First-principles data

cubic Cs₂S in Fm-3m, No. 225 by WC => formation enthalpy -1.30 eV per atom; vs lab value: Cs2S (Pnma): formation enthalpy -359.8 kJ/mol, or -1.243 eV/atom (298.15 K, National Bureau of Standards evaluated thermochemical table)
tetragonal LaPdMnGe₂ in I-4m2, No. 119, (110) plane strained biaxially by +1% by HSE => magnetic moment per atom 0.90 μ_B/atom
TiAl in P21/m by MS-B86bl (remark: doubtful) => average Fermi velocity 2.351 10⁵ m/s
tetragonal MgCoGe in P4/nmm, No. 129, (001) plane strained biaxially by +0.75% by r²SCAN => average volume per atom 15.3 Å³ per atom
trigonal Ge₂Y₂S₅ in P-3m1, No. 164, constrained to the Ge₂Bi₂S₅ lattice by HSE => calculated band gap Eg 1.47 eV
cubic MgTe in Fm-3m, No. 225 by LDA => average volume per atom 25.4 Å³ per atom; vs lab value: MgTe (P63mc): volume 33.00 Å³/atom (diffraction)
rhombohedral Pb₄SSe₂Te in R3m, No. 160, (11-20) plane strained biaxially by +1.5% by PET-OMat-S (machine-learned potential) (remark: without LO-TO splitting) => maximum zone-center phonon frequency (no LO-TO splitting) 191 cm-1
Sc3N2 in R-3m by HSE (remark: without LO-TO splitting) => maximum zone-center phonon frequency (no LO-TO splitting) 543 cm-1
Ni3Ag2Bi in P-6m2, on the lattice of Ni3In2Bi by GGA-PBEsol (remark: without LO-TO splitting) => maximum zone-center phonon frequency (no LO-TO splitting) 221 cm-1
NiSn in P63/mmc by HISS (remark: without LO-TO splitting) => maximum zone-center phonon frequency (no LO-TO splitting) 274 cm-1
TaTi3CN3 in P-6m2 by SevenNet-0 (machine-learned potential) => formation enthalpy -1.26 eV per atom
monoclinic NbP₂ in C2/m, No. 12, ε_[010] = +3.6%, uniaxial by GGA-PBEsol => average volume per atom 16.0 Å³ per atom
monoclinic AgSO₃ in P2₁/m, No. 11 by GGA-PBEsol => electron effective mass 1.06 m0
trigonal Sr₂TeI₂ in P-3m1, No. 164, (0001) plane strained biaxially by +2% by LDA (remark: without LO-TO splitting) => maximum zone-center phonon frequency (no LO-TO splitting) 149 cm-1
tetragonal Ca₂IrAgN in P4/mmm, No. 123 by HSE => average volume per atom 19.5 Å³ per atom
InGaO₃ II, ε_[11-20] = -2.25%, uniaxial by GGA-PBEsol => static k value 12.7